At the DFT (PBEsol) level, TaNb2MoCo8 (P3m1) (at 5 GPa) (remark: doubtful) shows a net moment of 0.12 μB/atom.
Measurements on C10H4Cl2N2S (P-1) find a volume of 13.25 Å³/atom (299 K, diffraction). At the r2SCAN+D3(BJ) level, C10H4Cl2N2S (#2) shows a volume of 12.5 Å³/atom.
According to DFT (r2SCAN), Ti3TaC3 (#63) has a bulk modulus of 236 GPa.
At the RS-DDH level, NiO (#166) shows a net moment of 0.00 μB/atom.
At the DFT-LDA level, Sc4SnSbTe2 (P2/m) (remark: doubtful: it includes the strain energy of another functional's geometry) shows an energy of formation of -1.07 eV/atom.
According to DFT (r2SCAN), BaPdAgBiSb (#28) (at 6 GPa) has a longest distance from Pd to its first shell of neighbours of 2.773 Å and a change in volume of -7.562 %.
At the DFT (r2SCAN) level, FeIn2SnO6 (#146) (remark: doubtful: the run may have ended in a false, metastable or unconverged electronic or spin state) shows a net moment of 0.41 μB/atom.
According to DFT (PBEsol), ordered Sr0.5Ca0.5Lu2O4 (#38) has a volume of 13.6 Å³/atom.